{"compound": "Pt3Cd3Ga2", "space_group": "Pmm2", "method": "DFT-PBE", "average volume per atom [Å3/atom]": 18.5}
{"compound": "KNaTiO3", "space_group": "C2/c", "system": "+3% uniaxial strain along [010]", "method": "DFT-PBEsol", "average volume per atom [Å3/atom]": 14.5}
{"compound": "RbO4I", "space_group": "F-43m", "system": "at 1.5 GPa", "method": "AM05", "average volume per atom [Å3/atom]": 22.5, "expt.": "RbO4I (I41/a) at ambient pressure: volume = 19.04 Å³/atom (diffraction)"}
{"compound": "LiSc", "space_group": "P4/nmm", "system": "P4/nmm order with 50% unlike pairs", "method": "DFT-PBEsol", "average volume per atom [Å3/atom]": 20.8}
{"compound": "Mg2ZnN2", "space_group": "I4/mmm", "method": "PET-OMat-S (machine-learned potential)", "average volume per atom [Å3/atom]": 12.2}
{"compound": "ordered SnSe0.75S1.25", "space_group": "Cm", "method": "PBE+D3(BJ)", "average volume per atom [Å3/atom]": 23.7}
{"compound": "cubic SnTe", "system": "at 1.5 GPa", "method": "DFT (LDA)", "average volume per atom [Å3/atom]": 29.6, "expt.": "SnTe (Fm-3m) at ambient pressure: volume = 31.11 Å³/atom (diffraction)"}
{"compound": "ZrS2", "space_group": "P-3m1", "method": "PBE+D3(BJ)", "average volume per atom [Å3/atom]": 21.8}
{"compound": "Y2Sc3N5", "space_group": "R-3m", "system": "-0.75% biaxial strain in the (10-10) plane", "method": "SevenNet-l3i5 (machine-learned potential)", "average volume per atom [Å3/atom]": 12.7}
{"compound": "Cs2CdSeSO6", "space_group": "R3m", "system": "at 1.5 GPa", "method": "DFT-r2SCAN", "average volume per atom [Å3/atom]": 17.7}
{"compound": "TaSi2CGe2", "space_group": "Cm", "method": "DFT-r2SCAN", "average volume per atom [Å3/atom]": 17.1}
{"compound": "VW4Ge3Si7", "space_group": "Cm", "system": "-1.2% biaxial strain in the (100) plane", "method": "DFT-PBEsol", "average volume per atom [Å3/atom]": 13.4}
{"compound": "B2 W0.5Mo0.5", "method": "SCAN", "average volume per atom [Å3/atom]": 15.6}
{"compound": "ordered Ba0.5Sr0.5VO3", "space_group": "P6_3/mmc", "method": "PBE+U", "average volume per atom [Å3/atom]": 13.1}
{"compound": "BiSbSe4", "space_group": "Cmmm", "method": "DFT-PBEsol", "average volume per atom [Å3/atom]": 29.8}
{"compound": "Ba8NBi4F", "space_group": "C2/m", "system": "-0.5% uniaxial strain along [001]", "method": "DFT (LDA)", "average volume per atom [Å3/atom]": 35.9}
{"compound": "ordered Ba0.5Sr0.5ZrO3", "space_group": "Pmm2", "method": "DFT-PBEsol", "average volume per atom [Å3/atom]": 14.4}
{"compound": "TiHfCN", "space_group": "R3m", "method": "SevenNet-l3i5 (machine-learned potential)", "average volume per atom [Å3/atom]": 11.1}
{"compound": "MgAgFeF6", "space_group": "P321", "method": "PBE+U", "average volume per atom [Å3/atom]": 13.3}
{"compound": "O3-NaTiO2", "method": "DFT-PBEsol", "average volume per atom [Å3/atom]": 10.4}
{"compound": "AlB2-type MgB2", "space_group": "P6/mmm", "method": "DFT-PBEsol", "average volume per atom [Å3/atom]": 9.5, "expt.": "volume = 9.68 Å³/atom (diffraction)"}
{"compound": "LiInO2", "space_group": "P4/mmm", "system": "started as P4mm", "method": "DFT-PBEsol", "average volume per atom [Å3/atom]": 10.2}
{"compound": "GdFe4Ge2", "space_group": "Pnnm", "method": "PBE+U", "average volume per atom [Å3/atom]": 15.1}
{"compound": "CuGaO2", "space_group": "R3m", "method": "DFT (LDA)", "average volume per atom [Å3/atom]": 11.5, "expt.": "CuGaO2 (R-3m): volume = 11.32 Å³/atom (diffraction)"}
{"compound": "ordered CdS0.5Se0.5", "space_group": "Cm", "method": "DFT-PBEsol", "average volume per atom [Å3/atom]": 26.3}
{"compound": "Ti3CN2", "space_group": "P-3m1", "system": "-0.8% biaxial strain in the (0001) plane", "method": "GFN1-xTB (tight binding)", "average volume per atom [Å3/atom]": 9.3}
{"compound": "LaYGa2O6", "space_group": "R32", "system": "at 15 GPa", "method": "MACE-MPA-0 (machine-learned potential)", "average volume per atom [Å3/atom]": 11.0}
{"compound": "Sr2SnPbO6", "space_group": "P4/mmm", "method": "MACE-MPA-0 (machine-learned potential)", "average volume per atom [Å3/atom]": 14.9}
{"compound": "InBP2", "space_group": "R3m", "method": "DFT-r2SCAN", "average volume per atom [Å3/atom]": 18.3}
{"compound": "CuAu-ordered In0.5Ga0.5P", "system": "-0.75% uniaxial strain along [110]", "method": "PET-OMat-S (machine-learned potential)", "average volume per atom [Å3/atom]": 23.5}
{"compound": "Ag6Cl5I", "space_group": "Cmmm", "method": "PET-OMAD-S (machine-learned potential)", "average volume per atom [Å3/atom]": 21.4}
{"compound": "Zn2GaAl3O8", "space_group": "Cm", "system": "+3% uniaxial strain along [010]", "method": "MACE-MPA-0 (machine-learned potential)", "average volume per atom [Å3/atom]": 10.5}